DFT results

Crystal & Symmetry & System & Functional & Remark & Result & expt. \\
\hline
HfTi2Nb2N5 & R3m & -3% uniaxial strain along [11-20], other dimensions held & PBEsol & - & density of states within about 0.2 eV of the Fermi level 0.358 states/eV per atom; energy relative to the unstrained cell 16.90 meV/atom; uniaxial stress, positive in tension -17.77 GPa & - \\
Sr2SnTiO6 & P4/mmm & - & WC & doubtful: it includes the strain energy of another functional's geometry & formation energy -2.84 eV per atom & - \\
InTlAs2 & P4/mmm & - & r2SCAN & - & volume 25.7 Å³ per atom & - \\
AuRbSe & Cmcm & +3% biaxial strain parallel to (001) & HSE06@PBE & - & calculated smallest direct gap 2.863 eV & - \\
half-Heusler CoZrAs & - & - & HSEsol & - & calculated band gap 1.81 eV & - \\
TaSbO5 & Pm & - & PBE & - & calculated band gap 1.34 eV & - \\
AuSb2 & Fm-3m & - & PBEsol & - & volume 25.9 Å³ per atom & volume 24.57 Å³/atom (diffraction) \\
SnGe5C2 & P3m1 & - & optB88-vdW & - & volume 21.2 Å³ per atom & - \\